DFT results

PBEsol+D3(BJ) gives HgAg2SiSe4 [I-42m] (sheared by +4.5% between the [110] and [001] axes) a calculated energy band gap of 0.00 eV.
GGA-PBEsol gives V2O [P-3m1] a D(E) averaged from about 0.2 eV below to about 0.2 eV above EF of 0.694 states/eV per atom, an average Fermi velocity of 2.503 10⁵ m/s, a ħω_p (directional average) of 3.710 eV, a Drude ħω_p (ab-plane component) of 4.342 eV, a ħω_p,c of 1.897 eV and a (ρλ)_avg over directions of 12.13 10⁻¹⁶ Ω m².
r²SCAN predicts that HgAg2GeS4 [I-42m] has an E_f of -0.31 eV/atom.
HISS+SOC predicts that Sc2YN3 [Cmcm] has a V/N of 12.4 Å3/atom.
MACE-MPA-0 (machine-learned potential) gives HfNi4 [I4/m] a V/N of 12.6 Å3/atom.
AK13 gives HgSb2F8 [C2/m] a mean high-frequency relative permittivity of 2.681 and a directionally averaged long-wavelength refractive index of 1.637.
GGA-PBEsol predicts that In5N2As3 [Imm2] has an E_f of 0.01 eV/atom.
r2SCAN+SOC predicts that AuAgBa2AsP [Cm] has a D(E) averaged from about 0.4 eV below to about 0.4 eV above EF of 0.084 states/eV per atom.
optB86b-vdW predicts that L12 Pd3Pt (ε_biax = -2% in the (001) plane) has a calculated energy band gap of 0.00 eV.
PET-OMAD-S (machine-learned potential) predicts that InAlAg2O4 [C2/m] has a Voigt–Reuss–Hill shear modulus of 42.86 GPa, an aggregate Young's modulus Y (VRH) of 116.4 GPa, a maximum phonon frequency at Γ (simulation cell) of 642.0 cm^-1, a ΔE_mix vs. R-3m AgAlO2 and R-3m AgInO2 of 49.53 meV per atom, a Hill-averaged Poisson ratio of 0.358 and a polycrystalline longitudinal sound velocity of 5.311 km s⁻¹.
BLYP gives sodium yttrium oxide [P6_3/mmc] (-2% axial strain in the [11-20] direction) a ΔE vs. the undeformed cell of 3.718 meV per atom and a longitudinal stress in uniaxial tension (+) or compression (−) of -4.031 GPa.
GGA-PBEsol predicts that V2TaN3 [R32] has a B0 of 355 GPa.
HSE12+SOC gives PdTiGe [P-62m] a calculated energy band gap of 0.00 eV.
HISS+SOC predicts that AlGaBeTe4 [I-4] (ε_biax = +1.6% in the (001) plane) has a calculated energy band gap of 1.77 eV.
r²SCAN predicts that Hf4BN [Cmmm] has a V/N of 16.5 Å3/atom.
r²SCAN gives CrB-type tungsten monoboride (+1% axial strain in the [001] direction) a unit-cell edge length a of 3.155 Å, a length of lattice vector b of 8.429 Å, a cell parameter along the c axis of 3.125 Å, a D_calc of 15.56 g/cm3, an average nearest-neighbor distance of 2.102 Å and a smallest first-neighbour distance of tungsten of 2.328 Å. Measurements on WB (Cmcm) find a = 3.135, b = 8.454, c = 3.066 Å (on the paper's own axes). Measurements on unstrained WB (orthorhombic high-temperature form, Cmcm) find a density of 15.73 g/cm³.
HSE gives ScAgGeS4 [I-4] a calculated energy band gap of 2.69 eV.
GGA-PBEsol predicts that Au3AgLi4S4 [C2/m] has a calculated energy band gap of 1.19 eV.
DFT-LDA predicts that InSb2O4Br [P4/mmm] (remark: without LO-TO splitting) has a maximum zone-center phonon frequency (no LO-TO splitting) of 561 cm^-1.
DD-r2SCANH predicts that Zn2CaSSe2 [I-4m2] has a calculated smallest direct gap of 3.265 eV.
optB88-vdW predicts that SrCa2S3 [P-3m1] has a V/N of 24.6 Å3/atom.
HSE predicts that IrYH6 [R-3m] (remark: doubtful) has a me* of 0.61 m₀.
r²SCAN predicts that TlCs4Cl5 [I4] (remark: without LO-TO splitting) has a maximum zone-center phonon frequency (no LO-TO splitting) of 123 cm^-1.
HSE gives Na2SrPbI6 [R3] (remark: doubtful) a me* of 1.29 m₀.
QSGW gives Al2ZnSiO6 [R3] a calculated energy band gap of 8.66 eV.
HSE gives MoWNb2 [P4/mmm] a D(E) averaged from about 0.4 eV below to about 0.4 eV above EF of 0.594 states/eV per atom and a maximum phonon frequency at Γ (simulation cell) of 273.5 cm^-1.
GGA-PBEsol predicts that ZrHf3 [Pmm2] (remark: without LO-TO splitting) has a maximum zone-center phonon frequency (no LO-TO splitting) of 166 cm^-1.
BEEF-vdW predicts that L12 PtAu3 [Pm-3m] has a frequency of the lowest Γ-point optical mode (negative values denote imaginary frequencies) of 83.73 cm^-1.
HSE predicts that Sn2RbCsBr6 [R32] (remark: doubtful: the cell and its end members may not have kept one structure) has a ΔE_mix vs. R-3c CsSnBr3 and R-3c RbSnBr3 of 1.305 meV per atom.
r2SCAN+rVV10 gives VZnAgO4 [I-4] (ε_biax = +1.6% in the (100) plane) a V/N of 15.1 Å3/atom.
HSE predicts that chalcopyrite-type zinc germanium diphosphide (under biaxial strain of +1% in the (110) plane, other dimensions fixed) has a calculated energy band gap of 1.97 eV. Experiment gives unstrained ZnGeP2 (I-42d) a band gap of 2.05 eV (experimental pseudodirect gap quoted from Landolt-Börnstein).
r²SCAN gives AlGa2PN2 [Imm2] a calculated smallest direct gap of 0.536 eV.